When Co2AgCu2 (C2/m, monoclinic) (+2% [001] uniaxial strain) is calculated with EAM (force field), the elastic strain energy is 0.616 meV atom⁻¹ and the σ_uniaxial (tensile > 0) is 0.720 GPa. When ScIn2GaO6 (P-6m2) is calculated with MACE-MPA-0 (machine-learned potential), the elastic constant C44 is 73.93 GPa, the ν_H is 0.317, the longitudinal acoustic velocity (polycrystalline average) is 6.388 km/s, the transverse sound velocity v_t of the polycrystalline aggregate is 3.309 km/s and the elastic-constant Debye temperature T_D is 473.5 K. We ran PBE on MgCu4Sn (F-43m, cubic) and found that its a-axis length is 7.095 Å, its density is 7.386 g/cm3, its ⟨d_NN⟩ is 2.646 Å, its distance from tin to the closest atom in its first coordination shell is 2.943 Å and its distance from Sn to its farthest first-shell neighbor is 3.072 Å. As measured, MgCu4Sn (F-43m) has a = 7.042 Å. When SiO2 (Cc, monoclinic) (sheared by +1.2% between the [100] and [010] axes) is calculated with LDA (remark: doubtful), the hole conductivity effective mass (directional harmonic mean) is 2.567 m0. We ran PBEsol on KSnAs (P63/mmc) and found that its heat of formation is -0.18 eV per atom. When TlI (Cmcm, orthorhombic) is calculated with rev-vdW-DF2, the a-axis length is 4.595 Å, the unit-cell parameter b is 12.94 Å, the length of lattice vector c is 5.244 Å, the density is 7.061 g/cm3 and the ⟨d_NN⟩ is 3.341 Å. In the lab, it shows a = 4.582, b = 12.92, c = 5.251 Å (diffraction, on the paper's own axes) and a density of 7.07 g/cm³ (α, rhombic, 293 K). When Cs2Pb2Cl3Br3 (Pmmm, orthorhombic) (+0.8% [010] uniaxial strain) is calculated with PBEsol, the distance from Cl to its farthest first-shell neighbor is 2.793 Å and the average Poisson strain is -0.087 %. When NiAs-type CrSb (P6_3/mmc, hexagonal) (-1% [11-20] uniaxial strain) is calculated with r2SCAN, the total magnetic moment per atom is 1.54 μ_B/atom.